crystal  symmetry  system  theory  remark  result  measured
Ag₂S  Cmcm  -1.2% biaxial strain in the (100) plane  GGA-PBEsol  -  average volume per atom 19.1 Å^3/atom  unstrained Ag2S (P21/c): volume 18.95 Å³/atom (diffraction)
NaLiSc2Se4  P4/mmm  -  rev-vdW-DF2  -  average volume per atom 21.0 Å^3/atom  -
ZrTa₂IrSi₄  Pm  -  GGA-PBE  -  theoretical VBM–CBM gap 0.00 eV  -
Hf₂ZrGeO₈  Amm2  -  MACE-MPA-0 (machine-learned potential)  -  E_form -3.06 eV per atom  -
GeO2  I41/amd  -  GGA-PBE  -  lowest ω_opt(Γ) (< 0 if imaginary) 179.6 1/cm  -
ZnTe  F-43m  -0.5% biaxial strain in the (001) plane  bond-order (force field)  -  average volume per atom 27.3 Å^3/atom  unstrained ZnTe (F-43m): volume 28.22 Å³/atom (diffraction)
Te₄Se₅  P1  -1.5% biaxial strain in the (100) plane  GGA-PBE  doubtful: the gap is so narrow that the bands may be crossed or inverted  theoretical smallest direct gap 0.095 eV  -
TaGe₃  Pm-3n  -  GGA-PBE  -  average volume per atom 17.4 Å^3/atom  -
Ga₅AlP₆  P3m1  -  PBE0@PBE  -  theoretical VBM–CBM gap 2.80 eV  -
GaVC₂  P3m1  -  GGA-PBE  -  average volume per atom 12.5 Å^3/atom  -
ordered W₀.₅Mo₀.₅Te₂  Cc  -  rev-vdW-DF2  -  average volume per atom 25.6 Å^3/atom  -
ordered Zr₀.₇₅Ti₀.₂₅S₂  -  freestanding sheet, on the lattice of HfZr3S8  GGA-PBE  -  average nearest-neighbor distance 2.515 Å; z_max − z_min of the atomic positions 2.893 Å; mean distance d_avg of the 6 nearest atoms from the Ti site 2.477 Å  -
wurtzite CdTe  P63mc  +1% uniaxial strain along [1-100]  Stillinger-Weber (force field)  without LO-TO splitting  highest Γ-point phonon frequency 169 1/cm  unstrained CdTe (F-43m): highest zone-centre phonon 141 cm⁻¹ (Raman scattering)
SnMgS₂  P-6m2  -  PBE0@PBE  -  theoretical smallest direct gap 1.889 eV  -
Cd5STe4  R3m  -1.6% uniaxial strain along [11-20]  PET-OMat-S (machine-learned potential)  -  energy relative to the unstrained structure 1.084 meV per atom; uniaxial stress (tension positive) -0.629 GPa  -
In2SeS  R3m  at 6 GPa  LDA  -  lowest ω_opt(Γ) (< 0 if imaginary) 46.60 1/cm  -
MnNiCl₄  P4/nbm  -  GGA-PBEsol  -  magnetic moment per atom 0.50 μB per atom  -
KAlHf₂O₆  Amm2  -  SevenNet-0 (machine-learned potential)  -  average volume per atom 14.1 Å^3/atom  -
Y₂Pd₂Pb  P4/mbm  -0.5% uniaxial strain along [001]  GGA-PBEsol  doubtful  density of states within about 0.2 eV of the Fermi energy 0.562 states/eV per atom; energy relative to the unstrained structure 0.141 meV per atom  -
β-Si₃N₄  P6₃/m  started as P63  HSE06@PBE  -  theoretical VBM–CBM gap 5.79 eV  Si3N4 (amorphous): band gap 5.0 eV (298 K)
zinc blende CdS  F-43m  -  PBEsol+U  -  theoretical VBM–CBM gap 0.97 eV  band gap 2.4 eV (sphalerite)
NaLaTi₂O₆  I-42m  +2.4% biaxial strain in the (100) plane  HSE  -  theoretical VBM–CBM gap 3.28 eV  -
Nb2AsP  Cc  -  r²SCAN  -  E_form -0.95 eV per atom  -
Co3Pd3In2Bi2  Pmm2  -  r²SCAN  -  magnetic moment per atom 0.31 μB per atom  -